DFT results

Task: estimate the DFT (r2SCAN) result for Ag$_3$P$_{11}$ (Cm) (-2% biaxial strain in the (100) plane).
Answer: a-axis lattice constant 13.04 angstrom, cell parameter along the b axis 7.423 angstrom, unit-cell edge length c 6.493 angstrom, density ρ 3.972 g cm⁻³, average nearest-neighbor distance ⟨d$_{NN}$⟩ 2.238 angstrom and smallest first-neighbour distance of phosphorus 2.164 angstrom
Measurements on unstrained Ag3P11 (monoclinic, Cm) find a density of 3.88 g/cm³ (X-ray density, X-ray diffraction).

Q: What does DFT (r2SCAN) give for Sc$_4$NiPt$_3$Cu$_4$Sn$_4$ (P-43m)?
A: The a-axis lattice constant is 6.436 angstrom, the density ρ is 9.673 g cm⁻³, the average nearest-neighbor distance ⟨d$_{NN}$⟩ is 2.754 angstrom, the smallest first-neighbour distance of scandium is 2.759 angstrom and the maximum distance from Sc to its first-shell neighbors is 3.279 angstrom.

Q: What does DFT (r2SCAN) give for In$_6$GaP$_2$Sb$_5$ (R3m)?
A: The a-axis lattice constant is 4.468 angstrom, the unit-cell edge length c is 76.82 angstrom, the density ρ is 5.361 g cm⁻³ and the average nearest-neighbor distance ⟨d$_{NN}$⟩ is 2.685 angstrom.

Q: What does DFT (r2SCAN) give for TiPt$_8$ (I4/mmm) (+0.5% uniaxial strain along [001])?
A: The a-axis lattice constant is 8.343 angstrom, the unit-cell edge length c is 3.935 angstrom, the density ρ is 19.51 g cm⁻³, the average nearest-neighbor distance ⟨d$_{NN}$⟩ is 2.726 angstrom, the smallest first-neighbour distance of titanium is 2.743 angstrom and the maximum distance from Ti to its first-shell neighbors is 2.744 angstrom.
Experimentally, unstrained TiPt8 (I4/mmm) has a = 8.312, c = 3.897 Å (diffraction).

Q: What does r2SCAN+D3(BJ) give for Hf$_2$SnS$_4$Te$_2$ (P3m1) (-0.8% biaxial strain in the (0001) plane)?
A: The a-axis lattice constant is 3.718 angstrom, the unit-cell edge length c is 18.83 angstrom, the density ρ is 6.330 g cm⁻³, the average nearest-neighbor distance ⟨d$_{NN}$⟩ is 2.627 angstrom, the smallest first-neighbour distance of sulfur is 2.518 angstrom and the maximum distance from S to its first-shell neighbors is 2.592 angstrom.

Q: What does DFT (r2SCAN) give for Ta3Nb5N8 (P3m1)?
A: The a-axis lattice constant is 2.948 angstrom, the unit-cell edge length c is 23.05 angstrom, the density ρ is 10.71 g cm⁻³ and the average nearest-neighbor distance ⟨d$_{NN}$⟩ is 2.227 angstrom.

Task: estimate the DFT (r2SCAN) result for IrBiO$_4$ (C2/c).
Answer: a-axis lattice constant 12.02 angstrom, cell parameter along the b axis 4.840 angstrom, unit-cell edge length c 5.331 angstrom, density ρ 10.39 g cm⁻³, average nearest-neighbor distance ⟨d$_{NN}$⟩ 1.992 angstrom and lattice parameter β (conventional cell) 106.5 degrees

Q: What does r2SCAN+D3(BJ) give for Ti$_2$Pt$_3$S$_5$Se$_5$ (P3m1)?
A: The a-axis lattice constant is 3.574 angstrom, the unit-cell edge length c is 27.64 angstrom, the density ρ is 6.713 g cm⁻³ and the average nearest-neighbor distance ⟨d$_{NN}$⟩ is 2.463 angstrom.

Task: estimate the DFT (r2SCAN) result for Au4Ag5 (I4/mmm).
Answer: a-axis lattice constant 8.752 angstrom, unit-cell edge length c 4.090 angstrom, density ρ 14.07 g cm⁻³ and average nearest-neighbor distance ⟨d$_{NN}$⟩ 2.897 angstrom

Task: estimate the hybrid DFT (HSE06) result for NaCdF$_3$ (R3c) (+2% uniaxial strain along [11-20]).
Answer: a-axis lattice constant 5.769 angstrom, unit-cell edge length c 15.11 angstrom, density ρ 4.345 g cm⁻³, average nearest-neighbor distance ⟨d$_{NN}$⟩ 2.230 angstrom, smallest first-neighbour distance of sodium 2.277 angstrom and maximum distance from Na to its first-shell neighbors 2.417 angstrom

Task: estimate the DFT-PBEsol result for AgCo4 (I4/m) (-1.5% biaxial strain in the (001) plane).
Answer: a-axis lattice constant 5.588 angstrom, unit-cell edge length c 3.687 angstrom, density ρ 9.914 g cm⁻³, average nearest-neighbor distance ⟨d$_{NN}$⟩ 2.397 angstrom, smallest first-neighbour distance of silver 2.561 angstrom and maximum distance from Ag to its first-shell neighbors 2.561 angstrom

Q: What does hybrid DFT (HSE06) give for CaPbMo$_2$O$_8$ (I-4)?
A: The a-axis lattice constant is 5.365 angstrom, the unit-cell edge length c is 11.82 angstrom, the density ρ is 5.534 g cm⁻³ and the average nearest-neighbor distance ⟨d$_{NN}$⟩ is 1.896 angstrom.

Q: What does r2SCAN+D3(BJ) give for SbPOCl$_8$ (Pnma)?
A: The a-axis lattice constant is 16.29 angstrom, the cell parameter along the b axis is 7.982 angstrom, the unit-cell edge length c is 8.843 angstrom, the density ρ is 2.612 g cm⁻³, the average nearest-neighbor distance ⟨d$_{NN}$⟩ is 2.077 angstrom and the smallest first-neighbour distance of antimony is 2.172 angstrom.
Experiment gives it a = 16.42, b = 8.06, c = 8.93 Å (diffraction, on the paper's own axes).

Q: What does DFT (r2SCAN) give for BeCu2SnTe4 (I-4)?
A: The a-axis lattice constant is 6.023 angstrom, the unit-cell edge length c is 11.94 angstrom, the density ρ is 5.866 g cm⁻³ and the average nearest-neighbor distance ⟨d$_{NN}$⟩ is 2.539 angstrom.

Q: What does DFT-PBEsol give for Li$_3$AcSb$_2$ (P-3m1)?
A: The a-axis lattice constant is 4.655 angstrom, the unit-cell edge length c is 7.575 angstrom, the density ρ is 5.739 g cm⁻³ and the average nearest-neighbor distance ⟨d$_{NN}$⟩ is 2.895 angstrom.

Q: What does DFT-PBEsol give for Ge$_5$SSe$_3$Te (R3m) (at 4 GPa)?
A: The a-axis lattice constant is 3.881 angstrom, the unit-cell edge length c is 47.66 angstrom, the density ρ is 6.088 g cm⁻³, the average nearest-neighbor distance ⟨d$_{NN}$⟩ is 2.679 angstrom, the smallest first-neighbour distance of sulfur is 2.587 angstrom and the maximum distance from S to its first-shell neighbors is 2.738 angstrom.

Task: estimate the DFT (r2SCAN) result for Sc$_2$GeO$_4$ (R-3m) (at 1.5 GPa).
Answer: a-axis lattice constant 3.232 angstrom, unit-cell edge length c 29.60 angstrom, density ρ 4.215 g cm⁻³, average nearest-neighbor distance ⟨d$_{NN}$⟩ 2.148 angstrom, smallest first-neighbour distance of oxygen 2.003 angstrom and maximum distance from O to its first-shell neighbors 2.365 angstrom

Q: What does DFT (r2SCAN) give for SnPdTe3Se (P3m1) (+0.75% biaxial strain in the (0001) plane)?
A: The a-axis lattice constant is 4.113 angstrom, the unit-cell edge length c is 11.11 angstrom, the density ρ is 7.010 g cm⁻³, the average nearest-neighbor distance ⟨d$_{NN}$⟩ is 2.813 angstrom, the smallest first-neighbour distance of tellurium is 2.700 angstrom and the maximum distance from Te to its first-shell neighbors is 3.507 angstrom.

Q: What does DFT (r2SCAN) give for ordered NiGe$_{0.5}$Si$_{0.5}$ (Pmc2$_1$) (+1.6% uniaxial strain along [100])?
A: The a-axis lattice constant is 3.432 angstrom, the cell parameter along the b axis is 5.661 angstrom, the unit-cell edge length c is 5.200 angstrom, the density ρ is 7.169 g cm⁻³, the average nearest-neighbor distance ⟨d$_{NN}$⟩ is 2.291 angstrom and the smallest first-neighbour distance of nickel is 2.268 angstrom.

Q: What does DFT (r2SCAN) give for ordered In$_{0.5}$Al$_{0.5}$Se (Cm)?
A: The a-axis lattice constant is 6.345 angstrom, the cell parameter along the b axis is 12.49 angstrom, the unit-cell edge length c is 6.396 angstrom, the density ρ is 4.501 g cm⁻³, the average nearest-neighbor distance ⟨d$_{NN}$⟩ is 2.542 angstrom and the lattice parameter β (conventional cell) is 119.2 degrees.

Q: What does DFT (r2SCAN) give for Zr$_2$CrAg (P4/mmm) (-1% biaxial strain in the (001) plane)?
A: The a-axis lattice constant is 3.191 angstrom, the unit-cell edge length c is 7.253 angstrom, the density ρ is 7.696 g cm⁻³, the average nearest-neighbor distance ⟨d$_{NN}$⟩ is 2.822 angstrom, the smallest first-neighbour distance of chromium is 2.743 angstrom and the maximum distance from Cr to its first-shell neighbors is 2.743 angstrom.

Q: What does hybrid DFT (HSE06) give for NaCuCdS2 (P3m1)?
A: The a-axis lattice constant is 3.994 angstrom, the unit-cell edge length c is 7.372 angstrom, the density ρ is 4.289 g cm⁻³, the average nearest-neighbor distance ⟨d$_{NN}$⟩ is 2.528 angstrom, the smallest first-neighbour distance of cadmium is 2.542 angstrom and the maximum distance from Cd to its first-shell neighbors is 2.563 angstrom.

Q: What does HSE06+D3 give for C$_{26}$H$_8$F$_4$N$_4$S$_2$ (P2$_1$/c)?
A: The a-axis lattice constant is 7.910 angstrom, the cell parameter along the b axis is 7.129 angstrom, the unit-cell edge length c is 18.91 angstrom, the density ρ is 1.629 g cm⁻³, the average nearest-neighbor distance ⟨d$_{NN}$⟩ is 1.239 angstrom and the lattice parameter β (conventional cell) is 99.25 degrees.
In experiments on C26H8F4N4S2 (P21/c), a = 7.963, b = 7.062, c = 19.111 Å (on the paper's own axes).

Task: estimate the DFT (r2SCAN) result for Ba$_2$In$_2$O$_5$ (Ima2) (-0.5% biaxial strain in the (001) plane).
Answer: a-axis lattice constant 16.62 angstrom, cell parameter along the b axis 6.116 angstrom, unit-cell edge length c 6.014 angstrom, density ρ 6.347 g cm⁻³, average nearest-neighbor distance ⟨d$_{NN}$⟩ 2.214 angstrom and smallest first-neighbour distance of oxygen 2.040 angstrom
When Ba2In2O5 (Ima2) is measured, a = 16.754, b = 6.105, c = 5.973 Å (diffraction, on the paper's own axes).